Calculated properties

C6H6Cl6FeO9Ru2 (space group P-1) by r2SCAN → theoretical electronic band gap 1.23 eV
α-ThSi2-type LaSi2 (space group I41/amd) by v2-sregTM → theoretical electronic band gap 0.00 eV; vs measured: band gap 0 eV (a metal, no gap)
tetragonal Pd2PtMn (space group #123) by LDA (remark: doubtful) → average Fermi velocity 2.951 10⁵ m/s
tetragonal Pt4Ru5 (space group #139) by PBEsol → electronic DOS in a window of about ±0.2 eV centered on the Fermi energy 0.875 states/eV per atom